| crystal | symmetry | experiment | functional | result |
|---|---|---|---|---|
| Hg3AsS4Br | P63mc | - | hybrid DFT (HSE06) | atomic volume 27.0 Å3/atom |
| BiAgCs2Cl6 double perovskite | - | - | rev-vdW-DF2 | bulk modulus B0 29 GPa |
| demicheleite-(Cl) (BiSCl) | Pnma | volume 25.79 Å³/atom (diffraction) | revPBE+D3 | atomic volume 24.6 Å3/atom |
| BiTlTe2 | R-3m | - | B3LYP | calculated minimum direct energy gap 1.34 eV |
| TiOCl | Pmmn | volume 17.14 Å³/atom (diffraction) | r²SCAN+D3 | atomic volume 16.8 Å3/atom |
| FeTe2O5Br | P21/c | - | r²SCAN+U+rVV10 | longitudinal acoustic velocity (vL) 3.54 km/s; shear sound velocity 1.91 km/s; Debye temperature 238 K |
| LiV3O8 | P21/m | - | PBE0 | cell length a 6.775 Å; b-axis lattice constant 3.542 Å; unit-cell edge length c 11.753 Å; lattice angle β 105.10 degrees |
| KAl3(SO4)2(OH)6 | R-3m | a = 6.96, c = 17.41 Å (alunite) | revPBE | cell length a 7.142 Å; unit-cell edge length c 18.497 Å |